Compound  Space group  expt.  Functional  V/N [Å^3/atom]
FrK3I4  Cmmm  -  HISS+SOC  49.3
La2PdZnAs2O2  P-4m2  -  MACE-MPA-0 (machine-learned potential)  18.4
Ga3B2P5  Imm2  -  HISS  16.2
InNiO2  C2/m  -  PBEsol  12.1
tetrabromosilane  I-42m  SiBr4 (P21/c): volume 33.91 Å³/atom (147 K, diffraction)  LDA  30.2
CsAgC2  P4/mmm  -  HSE06  31.2
Sr2AgGa  Amm2  -  r²SCAN  31.6
Ti3WO8  Immm  -  r2SCAN+D3(BJ)-ATM  10.6
ordered Cd0.25Hg0.75Se  P-43m  -  PET-MAD-S 1.6 (machine-learned potential)  29.6
NbRuPdCu  Pmmm  -  PBEsol  14.0
Ti3AuRh2  P4/mmm  -  PET-OMat-S (machine-learned potential)  15.7
NiAu8  I4/mmm  -  AM05  16.2